First-principles data

Compound & Symmetry & experiment & Functional & Result \\
\hline
Zn4SSeTe2 & P-42m & - & PET-MAD-S 1.6 (machine-learned potential) & isotropic shear modulus μ (Hill approximation) 27.15 GPa; E_Hill 69.97 GPa; stiffness matrix element C11 78.81 GPa; stiffness matrix element C12 43.36 GPa; stiffness matrix element C13 43.80 GPa; stiffness matrix element C33 77.49 GPa \\
scheelite-type CaMoO4 & - & bulk modulus = 82 GPa (high-pressure X-ray diffraction) & DFT-PBEsol & B0 82 GPa \\